We ran HSE06@PBE on the (100) surface of Ga4AlN5 (I-4) (14.1 Å film) and found that its calculated band gap is 0.77 eV. Experiment gives Al0.2Ga0.8N (alloy, P63mc) an optical gap of 3.88 eV (film, 298 K, n-type, on sapphire, transmission cut-off near 320 nm, optical transmission). We ran PBE on the (100) surface of LaAlO3 (I4/mcm) (5.4 Å film) and found that its calculated band gap is 3.55 eV. Measurements on bulk LaAlO3 (perovskite, R-3c) find a band gap of 5.6 eV. When the (11-20) surface of Li2NbBiO6 (R-3) (5.3 Å film) is calculated with PBE, the calculated band gap is 1.03 eV. When a (111)-oriented iron surface (#225) (21.6 Å slab) is calculated with PBE (remark: doubtful), the calculated band gap is 0.00 eV. Experimentally, bulk Fe (Im-3m) has a band gap of 0 eV (a metal, no gap). When InAlS₃ (#161) is calculated with SCAN, the calculated band gap is 1.96 eV. When SnGeSeTe (#160) is calculated with HSE06@PBE, the calculated band gap is 0.26 eV. When barium diselenide (#15) is calculated with r²SCAN, the calculated band gap is 1.06 eV. When the (10-10) surface of CoGe2 (P-3m1) (10.5 Å film) is calculated with PBE, the calculated band gap is 0.00 eV. In experiments on bulk CoGe2 (phase not stated), the band gap is 0 eV (metallic, no gap).